Cd$_6$S$_5$Te (space group R3), pressurized to 4.5 GPa by M06-SX => calculated smallest direct gap 2.135 eV
C$_{20}$H$_{10}$Br$_8$O$_4$ (space group P$\bar{1}$) by HSE06+D3(BJ) => calculated smallest direct gap 3.059 eV, hole mass (harmonic mean over directions) 1.980 m_e
K$_2$TlBr$_3$ (space group Immm) by hybrid DFT (HSE06) => calculated smallest direct gap 4.497 eV
NaBrF$_2$ (space group R$\bar{3}$m), -3.6% biaxial strain parallel to (0001) by rMS-RPBEl => calculated smallest direct gap 2.245 eV
RbPbCl$_3$ (space group R$\bar{3}$) by GW (G0W0@r2SCAN) => calculated smallest direct gap 5.950 eV
delafossite CuGaO$_2$ (space group R$\bar{3}$m), strained +2.25% in shear between [1$\bar{1}$00] and [0001] by GW (G0W0@HSE06) => calculated smallest direct gap 4.160 eV; vs measured: CuGaO2 (Pna21): optical gap 1.47 eV (at an unstated temperature, by diffuse reflectance, on a powder)
C26H26Br2N2O3 (space group P-1) by HISS => calculated smallest direct gap 1.745 eV
Cd4SSe2Te (space group Amm2), at 4 GPa by LC-ωPBE => calculated smallest direct gap 5.756 eV
BiTiBaNaO₆ (space group F4̄3m), +0.5% (001) biaxial strain by hybrid DFT (HSE06) (remark: doubtful: two programs disagree under PBEsol) => calculated smallest direct gap 2.294 eV
LiZn$_2$AlO$_4$ (space group I$\bar{4}$2m) by DFT (r2SCAN) => calculated smallest direct gap 3.089 eV
CH$_4$N$_2$Se (space group Pmc2$_1$), at the lattice parameters of CH$_4$N$_2$S by HSE06+D3 (remark: doubtful: a control may not isolate what it is meant to, or may not be quite as described) => calculated smallest direct gap 4.029 eV, hole mass (harmonic mean over directions) 0.942 m_e
Mo$_4$Te$_7$Se (space group Cm), (100) biaxial strain, ε$_∥$ = -3.6%, ε$_⊥$ = 0 by r2SCAN+rVV10 => calculated smallest direct gap 0.912 eV
C14H12Cl6Si2 (space group P-1), at 1.5 GPa by DFT (LDA) => calculated smallest direct gap 4.025 eV
SrPS4 (space group P-1) by evGW0@r2SCAN => calculated smallest direct gap 4.206 eV
orthorhombic SiS$_2$, [001] axis strained uniaxially by +2% by DFT (r2SCAN) => calculated smallest direct gap 3.684 eV
Li9BiSb2 (space group Immm), +1.5% biaxial strain in the (001) plane by mTASK => calculated smallest direct gap 2.292 eV
NaGaSTe (space group Ima2), pressurized to 4.5 GPa by DFT (r2SCAN) => calculated smallest direct gap 1.539 eV
C$_{14}$H$_{14}$N$_4$O$_4$ (space group P$\bar{1}$), pressurized to 2 GPa by GLLB-SC => calculated smallest direct gap 3.276 eV
LaHO$_2$ (space group P2$_1$/m), at the lattice parameters of TbHO$_2$ by hybrid DFT (HSE06) => calculated smallest direct gap 5.818 eV
CaIn$_2$BaCl$_6$ (space group R3), at the lattice parameters of CaIn$_2$PbCl$_6$ by hybrid DFT (HSE06) => calculated smallest direct gap 4.546 eV
Pb5CdTe6 (space group P-3m1), at 2 GPa by PBE0-1/3 => calculated smallest direct gap 1.996 eV
AuBiTe (space group C2/c), +2.4% biaxial strain in the (001) plane by PBEsol0 => calculated smallest direct gap 1.375 eV, energy relative to the unstrained cell 8.373 meV/atom, mean in-plane stress, positive in tension 1.827 GPa
C14H12N2Se4 (space group P-1), at 2 GPa by rVV10 => calculated smallest direct gap 0.446 eV
In$_2$TeSe (space group P$\bar{6}$m2) by r2SCAN+D3(BJ) => calculated smallest direct gap 0.405 eV